Benchmark for Al2Ti7O15 (C2/m)

### Volume
| source | value | notes |
|---|---|---|
| lab | 10.13 Å³/atom | diffraction |
| r2SCAN+U | 10.52 Å³/atom | calculated |
| r2SCAN meta-GGA | 10.43 Å³/atom | calculated |